DFT results

formula  symmetry  system  functional  volume [Å³ per atom]  lab value
TaPt6Al  P4/mmm  -  EAM (force field)  15.4  -
cubic Ba<sub>2</sub>MgSeO<sub>6</sub>  Fm-3m  -  PBEsol+D3(BJ)  12.3  -
Sr2Ni4SiGe3  Amm2  -  r2SCAN+rVV10  17.3  -
B19 TiPt  Pmma  -1% biaxial strain in the (001) plane  HSE06 hybrid DFT  15.1  unstrained TiPt (Pm-3m): volume = 16.26 Å³/atom (diffraction)
tetragonal Ba<sub>2</sub>BeN<sub>2</sub>  I4/mmm  -1.5% uniaxial strain parallel to [100]  r2SCAN meta-GGA  20.3  -
orthorhombic Ta<sub>3</sub>Sn  Cmmm  -  DFT (PBEsol)  18.2  Ta3Sn (Pm-3n): volume = 18.36 Å³/atom (diffraction)
hexagonal CdO  P6<sub>3</sub>/m  -  DFT-LDA  18.9  CdO (Fm-3m): volume = 12.94 Å³/atom (diffraction)
alpha-SrUO<sub>4</sub>  -  -  r2SCAN meta-GGA  13.7  -
NSe  C2/c  at 0.5 GPa  r2SCAN+D3(BJ)  17.7  -
monoclinic BeCu<sub>2</sub>BrCl<sub>3</sub>  Cm  -  GFN1-xTB (tight binding)  22.3  -
monoclinic Au<sub>2</sub>HfCl<sub>2</sub>Br<sub>4</sub>  C2/m  -  DFT (PBEsol)  33.9  -
orthorhombic InSbS<sub>3</sub>  Cmc2<sub>1</sub>  -  r2SCAN+D3(BJ)  23.7  -